DFT results

Hg₃Zn₃S₄Se₂ in P3m1 by r²SCAN (remark: doubtful: two programs disagree under PBEsol) → volume 23.8 Å³/atom
palladium lead fluoride PdPbF₆ in R3̄ by PET-MAD-S 1.6+D3(BJ) (machine-learned potential) → volume 15.0 Å³/atom
hafnium molybdenum nitride HfMo₃N₄ in Pm3̄m by SOGGA → volume 10.2 Å³/atom
YZnNiPb₂ intermetallic in I4̄m2 by r²SCAN → volume 22.2 Å³/atom
Sc₂NiZn intermetallic in Cmmm by GGA-PBEsol → volume 16.6 Å³/atom
WPt₃ intermetallic in Pm3̄m by OFR2 → volume 15.2 Å³/atom
B1 CdSe, under 0.5 GPa by LDA → volume 21.3 Å³/atom; vs observed: CdSe (P63mc) at ambient pressure: volume = 28.05 Å³/atom (diffraction)
platinum boride PtB in I4₁/amd by r²SCAN → volume 10.9 Å³/atom; vs observed: PtB (P63/mmc): volume = 9.91 Å³/atom (diffraction)